Simulation summary

DFT (LDA) gives TiNiSb (F-43m) a ΔH_f of -0.58 eV per atom.

PET-OMat-S (machine-learned potential) predicts that Cd4N6ICl (C2) (remark: doubtful: it relaxed to a cell whose proportions differ from the given one's by over 8%) has a ΔH_f of 0.41 eV per atom.

DFT (LDA) predicts that Si2GeSn (P-4m2) (+2% biaxial strain in the (001) plane, other dimensions held) has a lowest q = 0 optical phonon frequency ν_opt (minus sign if imaginary) of 77.72 cm-1.

optB88-vdW predicts that Ta5Nb (Pmmm) (on the lattice of Zr5Nb) has a density of states within about 0.2 eV of the Fermi energy of 1.640 states/eV per atom.

LAK predicts that Li2TaNbO6 (R3) has a reciprocal of the direction-averaged inverse hole effective mass of 2.056 mₑ.

DFT-r2SCAN predicts that IrNi3Si4 (Pm) has an atomic volume of 12.6 Å³/atom.

HSE06@PBE predicts that GaAl3N4 (P3m1) (+0.8% uniaxial strain along [0001]) has a calculated bandgap energy of 4.63 eV. As measured, Al0.75Ga0.25N (alloy, wurtzite, P63mc) has a band gap of 5.25 eV (film, 300 K, deep-UV photoluminescence).

rVV10 gives SnGeS2 (Pmn2_1) (at 4 GPa) (remark: without LO-TO splitting) a highest-frequency Γ mode without LO–TO splitting of 298 cm-1.

DFT-PBE gives Al5InN6 (P31m) (+1.5% biaxial strain in the (0001) plane) a unit cell dimension a of 5.625 angstrom, a cell length c of 5.104 angstrom, a crystallographic density D_x of 3.963 g/cm3, an average nearest-neighbour interatomic distance of 1.932 angstrom, a shortest Al–X distance (X in the first shell) of 1.893 angstrom and a longest center-to-vertex distance in the Al coordination polyhedron of 1.966 angstrom.

PBE+U gives Li3V6O16 (Pm) a ΔH_f of -2.38 eV per atom.

DFT-PBEsol predicts that LaMnZn2 (P4/mmm) (-0.75% biaxial strain in the (001) plane) has a unit cell dimension a of 3.184 angstrom, a cell length c of 7.196 angstrom, a crystallographic density D_x of 7.390 g/cm3, an average nearest-neighbour interatomic distance of 2.754 angstrom, a shortest Zn–X distance (X in the first shell) of 2.611 angstrom and a longest center-to-vertex distance in the Zn coordination polyhedron of 2.646 angstrom.

DFT-r2SCAN predicts that CsMn3As5O19 (Cm) has a maximum site-projected spin moment of 2.910 μB.

SevenNet-0 (machine-learned potential) gives Ti3MoSi2C6 (C2) (-2% biaxial strain in the (001) plane) a strain energy of 5.014 meV atom⁻¹ and an average in-plane stress (σ_xx + σ_yy)/2 (tensile > 0) of -3.311 GPa.

DFT-HSE06 predicts that Mg2SeTe (R3m) has a calculated bandgap energy of 2.60 eV.

PET-MAD-S 1.6 (machine-learned potential) gives SnGe2O6 (C2/c) (+1% biaxial strain in the (001) plane, other dimensions held) (remark: without LO-TO splitting) a highest-frequency Γ mode without LO–TO splitting of 962 cm-1.

DFT-PBE predicts that rock-salt NaCl (Fm-3m) has a calculated E_g (direct) of 5.214 eV. Experiment gives NaCl (Fm-3m) a band gap of 8.75 eV.

DFT-PBE gives PbGe2SiO8 (P2) a ΔH_f of -1.57 eV per atom.

PET-OMAD-S (machine-learned potential) gives a two-dimensional structure of GeSb2Se2Te2 (+1.5% biaxial strain in its plane) a strain energy of 2.078 meV atom⁻¹ and a mean in-plane stress (σ_xx + σ_yy)/2 (negative in compression) of 1.082 N/m.

PET-OMAD-S (machine-learned potential) gives In2BAlN4 (Pm) an atomic volume of 11.7 Å³/atom.

PET-OMAD-S (machine-learned potential) predicts that B20 CoGe (P2_13) has a longitudinal sound speed in the polycrystalline material of 5.559 km s⁻¹, an isotropic aggregate V_S of 2.999 km s⁻¹ and a θ_D from elastic constants of 436.7 K. Measurements on CoGe (P213) find a Debye temperature of 403 K (calorimetric, T^3 term of the low-temperature heat capacity).

GFN1-xTB (tight binding) gives FeSi-type CoSi (-1% biaxial strain in the (001) plane) an atomic volume of 11.4 Å³/atom.

WC predicts that rock-salt ZrN (+2.4% biaxial strain in the (001) plane) has a density of states within about 0.2 eV of the Fermi energy of 0.339 states/eV per atom, a Fermi-surface average of v_F of 9.923 10⁵ m/s, a strain energy of 26.00 meV atom⁻¹ and an average in-plane stress (σ_xx + σ_yy)/2 (tensile > 0) of 13.19 GPa.

DFT-PBEsol gives In4GaSb3N2 (Imm2) a ΔH_f of 0.07 eV per atom.

DFT-PBEsol gives KLiSnN2 (P-4m2) (-1% biaxial strain in the (100) plane) (remark: doubtful) a reciprocal of the direction-averaged inverse hole effective mass of 1.854 mₑ.